DFT results

compound  symmetry  system  method  remark  result  measured
tetragonal Cu$_{2}$CN$_{2}$  I4/mmm  -1.5% biaxial strain in the (100) plane  DFT (PBEsol)  without LO-TO splitting  highest-frequency Γ mode without LO–TO splitting 1986 cm-1  -
Na2CdSnSe4  I-42m  -  DFT (r2SCAN)  -  calculated minimum direct band gap 2.125 eV  -
monoclinic Ag$_{2}$ZnC$_{4}$N$_{4}$S$_{4}$  C2/c  +0.75% uniaxial strain along [100]  DFT (PBEsol)  -  mean atomic volume 20.1 Å³/atom  unstrained Ag2ZnC4N4S4 (C2/c): volume 19.50 Å³/atom (178 K, diffraction)
monoclinic Hf$_{3}$Zr$_{2}$C$_{4}$N  Cm  -3% biaxial strain in the (100) plane  DFT (PBEsol)  -  longest Zr–X distance (X = first-shell neighbor) 2.325 angstrom; strain component in the direction normal to (100) 1.601 %  -
rhombohedral CoCuSi$_{4}$  R-3m  at 2 GPa  DFT (PBE)  -  density of states within about 0.2 eV of the Fermi energy 0.269 states/eV per atom  -
trigonal Sn$_{3}$CO$_{8}$  P3m1  -  MACE-MPA-0 (machine-learned potential)  -  mean atomic volume 23.1 Å³/atom  -
orthorhombic RuOS  Pmn2$_{1}$  -0.8% biaxial strain in the (001) plane  DFT (PBEsol)  -  energy difference ΔE with respect to the unstrained lattice 2.037 meV per atom; mean in-plane stress σ$_{∥}$ (positive = tensile) -3.273 GPa  -
tetragonal ordered PdGe$_{0.5}$Si$_{0.5}$  P4/mmm  -  DFT (PBE)  -  lowest zone-center optical phonon frequency (negative if imaginary) 13.61 cm-1  -
zinc blende AlAs  -  -2% biaxial strain in the (001) plane  DFT (r2SCAN)  without LO-TO splitting  highest-frequency Γ mode without LO–TO splitting 371 cm-1  unstrained AlAs (zinc blende, F-43m): highest zone-centre phonon 363 cm⁻¹ (Raman)
CaCl2-type CaBr$_{2}$  -  -0.5% uniaxial strain along [010]  PET-OMat-S (machine-learned potential)  -  mean atomic volume 34.4 Å³/atom  unstrained CaBr2 (Pnnm): volume 32.74 Å³/atom (diffraction)
MoW3Te8  Pm  -  PBE+D3(BJ)  -  mean atomic volume 24.6 Å³/atom  -
rhombohedral HgAsSe$_{2}$  R-3m  -  DFT (r2SCAN)  -  density of states within about 0.2 eV of the Fermi energy 0.457 states/eV per atom; average Fermi velocity 7.288 10⁵ m/s  -
trigonal Ga$_{2}$B$_{4}$N$_{5}$As  P3m1  -  revPBE+D3(BJ)  -  calculated E$_{gap}$ 0.00 eV  -
cubic HfTa$_{2}$  Fd-3m  -  AM05  -  density of states within about 0.2 eV of the Fermi energy 2.109 states/eV per atom  -
monoclinic KInP$_{2}$S$_{7}$  C2  -3% biaxial strain in the (010) plane  HSE06@PBE  -  calculated E$_{gap}$ 3.13 eV  -
Cu3Au-type TiPt$_{3}$  -  -1.2% biaxial strain in the (001) plane  MACE-MPA-0 (machine-learned potential)  -  energy difference ΔE with respect to the unstrained lattice 5.355 meV per atom; mean in-plane stress σ$_{∥}$ (positive = tensile) -4.798 GPa  -